ordered Hf0.4Zr0.4Ti0.2Se2 in P3m1, neutral vacant Zr site (VZr) (site 1 of 2), cell size N_atoms = 45; r²SCAN+D3(BJ); mean outward displacement of first-shell atoms from the defect site: -0.095 angstrom; maximum displacement of a host atom from its unrelaxed position: 0.113 angstrom
Al4PtSi in P4/mmm, Ga replacing Si (GaSi), 1 in every 4 substituted; LAK; electronic DOS in a window of about ±0.4 eV centered on the Fermi energy: 0.250 states/eV per atom
SrHfO3 in R-3c, V substituting for Hf, 1 in 6; B3PW91; calculated HOMO-LUMO gap: 2.686 eV; net spin magnetization integrated over the cell: 1 μ_B; maximum local spin moment: 0.950 μ_B
S7SeTaW3 in Pm, neutral Cu interstitial (Cu_i), relative to the pure elements, supercell of 24 atoms; r²SCAN+D3(BJ); defect formation enthalpy ΔH_f: -0.08 eV
AsScSr in P4/nmm, neutral vacant As site (VAs), cell size N_atoms = 48; HSE06; electronic DOS in a window of about ±0.4 eV centered on the Fermi energy: 0.584 states/eV per atom
BiInMnZr6 in P-6; WC; electronic DOS in a window of about ±0.4 eV centered on the Fermi energy: 1.053 states/eV per atom
(0 0 1)-oriented indium dibromide surface in Pnna, slab thickness = 10.3 Å; r2SCAN; conduction band minimum below the vacuum level: 3.78 eV
(1 1 0)-oriented KNa2P surface in Fm-3m, slab thickness = 12.7 Å; HSE12s; calculated direct band gap: 0.861 eV
MoRuV2 in P4/mmm, Ir replacing Ru (Ir_Ru), 1 in every 8 substituted; HSE06; electronic DOS in a window of about ±0.4 eV centered on the Fermi energy: 0.444 states/eV per atom
HfPt8 in I4/mmm; vdW-DF2; electronic DOS in a window of about ±0.2 eV centered on the Fermi energy: 0.916 states/eV per atom
TlTe in C2/c, Cd substituting for Tl, 1 in 16; HSE06 (remark: doubtful); electronic DOS in a window of about ±0.4 eV centered on the Fermi energy: 0.127 states/eV per atom
(1 1 0)-oriented neptunium monotelluride surface in Fm-3m, slab thickness = 8.6 Å; r2SCAN (remark: doubtful); spin polarization near E_F: 49.18 %
(1 0 1)-oriented NNbZr surface in P4/nmm, slab thickness = 9.1 Å; HSE12s; work function: 3.88 eV
Se7SiW4 in P-6m2, two dopants in close proximity; HISS (remark: doubtful: it includes the strain energy of another functional's geometry); pair interaction energy E_int (negative values indicate attraction): -0.777 eV
Ag2Pt3 in R-3m, neutral vacant Ag site (VAg), cell size N_atoms = 35; r2SCAN; mean outward displacement of first-shell atoms from the defect site: -0.043 angstrom; maximum displacement of a host atom from its unrelaxed position: 0.055 angstrom
Ta5Nb6Pd in Immm, neutral Nb vacancy (next to 1 Pd and 7 Ta), 24-atom cell, from the pure elements; r²SCAN+D3(BJ); defect formation enthalpy ΔH_f: 3.62 eV
(1 0 0)-oriented B2CNi2Tb surface in I4/mmm, slab thickness = 5.2 Å; HSE06; work function: 3.84 eV
Au2BaGaGe in P4/nmm; TM (remark: doubtful: it includes the strain energy of another functional's geometry); formation energy per atom: -0.51 eV/atom
indium zinc sulfide in R3m, two-dimensional (2D) nanosheet, 1 monolayer; HSE06+D3(BJ); calculated band gap: 0.18 eV [lab value: ZnIn2S4 (P63mc): band gap = 2.98 eV (nanostructure, 4 layers, micro-absorption edge)]
Ga2RuSc6 in P-62m; r2SCAN; formation energy per atom: -0.52 eV/atom
(1 1 0)-oriented cubic Ni2SnU surface, slab thickness = 9.0 Å; LDA; net magnetic moment μ: 0.34 μ_B/atom
AgMg3Pt12 in P4/mmm, neutral vacant Pt site (VPt) (site 1 of 5), cell size N_atoms = 32; r²SCAN+SOC; electronic DOS in a window of about ±0.4 eV centered on the Fermi energy: 0.752 states/eV per atom
(1 0 0)-oriented Co5TaV2 surface in I4/mmm, slab thickness = 7.2 Å; PBEsol; work function: 4.60 eV
CoPt4Zn in P4/mmm; PBEsol; mean atomic volume: 14.0 Å³/atom